Calculated properties

## Ge5P6 (C2/m)
DFT-HSE06 results
calculated band gap: 1.59 eV

## Y4Bi3O6F9 (Pc), NSP calculation
DFT-r2SCAN results
energy of formation: -3.32 eV per atom

## WC-type HfS (P-6m2), (10-10) surface
DFT-r2SCAN results
surface energy: 1.75 J/m²

## ZrBr2 (P63/mmc)
r2SCAN+D4 results
shear modulus: 20 GPa
Young's modulus: 48 GPa

## DySi3O (P21/m)
DFT-HSE06 results
remark: 4f levels left out
calculated least direct gap: 1.33 eV

## CoAuO2 (P63/mmc)
r2SCANh results
volume: 10.9 Å³ per atom

## K2AgAlAs2 (Cmce)
DFT-HSE06 results
calculated band gap: 1.30 eV

## Ge2SeS (Pmc21)
DFT-r2SCAN results
density-of-states mass of the electrons: 0.73 mₑ
density-of-states mass of the holes: 1.18 mₑ
electrons' least distance to the next band, among the states near their edge: 1.17 eV
electron mass in the lightest direction: 0.09 mₑ
electron mass in the heaviest direction: 2.13 mₑ
distance from the electrons' edge to the other spin's: 0.00 eV

## La8Pt3Te5 (R-3m)
DFT-r2SCAN results
density: 7.50 g/cm³
energy above competing phases: 49 meV/atom
cohesive energy: 5.32 eV/atom
states at Fermi level: 0.83 per eV per atom

## MgSi2P2Cl2 (R-3m)
r2SCAN+rVV10 results
Debye mean of the sound speeds: 2.79 km/s
highest sound speed in any direction: 7.57 km/s
lowest sound speed in any direction: 1.71 km/s
acoustic impedance of a polycrystal: 12.2 MRayl
least lattice thermal conductivity at 300 K by Cahill's model: 0.74 W/(m K)

## Cs3Ag2 (C2/m)
DFT-PBEsol results
energy of formation: 0.05 eV per atom

## HgTiO3 (R-3)
DFT-HSE06 results
net moment: 0.00 μB per atom

## SnS (P213), (201) face
r2SCAN+rVV10 results
surface energy: 0.46 J/m²

## BeAl2O4 (Fd-3m)
DFT-r2SCAN results
volume: 8.1 Å³ per atom
experiment: BeAl2O4 (Pnma): volume 8.16 Å³/atom (diffraction)

## Rb3LiBr4 (R-3c)
r2SCAN+rVV10 results
net moment: 0.00 μB per atom

## poly(triazine imide) (C2HN3) (P63/mcm)
r2SCAN+rVV10 results
calculated band gap: 3.33 eV

## Zr2MoN2 (P4/nmm)
DFT-PBEsol results
bulk modulus: 267 GPa

## NiPdO3 (R-3)
r2SCAN+U results
largest atomic moment: 1.65 μB
magnetisation: 0.00 T
lead of parallel spins over the best other order: -5 meV per magnetic atom

## V2B2N2(BF4)F3 (P-6c2)
r2SCAN+U+rVV10 results
bulk modulus: 45 GPa

## SrPo2O2(BO3)2 (R-3m)
DFT-r2SCAN results
electronic permittivity: 5.31

## KFeAlH6 (C2/m)
DFT-HSE06 results
calculated band gap: 4.05 eV

## MgCd (Pm-3m)
DFT-r2SCAN results
bulk modulus: 50 GPa

## Fe3Ge (Pm-3m)
revTPSS results
energy of formation: -0.17 eV per atom

## LaSi2 (P6/mmm)
DFT-PBEsol results
shear modulus: 24 GPa
Young's modulus: 65 GPa

## AuInSnTe4 (I-4), temperature: 900, bands: hse06, carriers: electrons, doping: 19
strained cells' stresses (r2SCAN) results
longitudinal modulus, as AMSET was given it: 49 GPa

## rutile HfO2
r2SCAN0 results
calculated band gap: 6.85 eV
experiment: HfO2 (phase not stated): band gap 5.8 eV (approximate)

## Li2Te (P4/nmm), carriers: electrons, per-atom: 0.1
DFT-r2SCAN results
superconducting temperature with 0.1 electrons per atom in r2SCAN: 19.3 K
superconducting temperature by anisotropic theory with 0.1 electrons per atom in r2SCAN: 19.3 K
electron-phonon coupling λ with 0.1 electrons per atom in r2SCAN: 1.83
logarithmic mean energy of the phonons that couple with 0.1 electrons per atom in r2SCAN: 10.4 meV

## RuBr2 (P-3m1), carriers: holes
full matrix elements in PBEsol, on HSE06's bands results
hole mobility from full matrix elements: 32 cm²/(V s)

## HoCuO3 (Pnma)
r2SCAN+U results
bulk modulus: 152 GPa

## Y6Bi5Te7 (Pmm2)
r2SCAN+rVV10, from the Fermi surface results
mean plasma frequency: 4.84 eV

## NiMn(BO3)2 (R-3)
r2SCAN+U results
highest zone-centre line's slope with pressure: 4.10 cm⁻¹ per GPa
highest zone-centre line's Grüneisen parameter: 0.58
highest Raman-active line's slope with pressure: 4.10 cm⁻¹ per GPa
least Grüneisen parameter of a zone-centre line above 50 cm⁻¹: 0.01
bulk modulus under hydrostatic pressure: 177 GPa
highest vibration at Γ, without the longitudinal shift: 1252 cm⁻¹

## FeCo4Ir (P4/mmm)
DFT-r2SCAN results
largest atomic moment: 3.03 μB
magnetisation: 1.92 T
size of the spin polarisation at Fermi level: 61 %
lead of parallel spins over the best other order: 43 meV per magnetic atom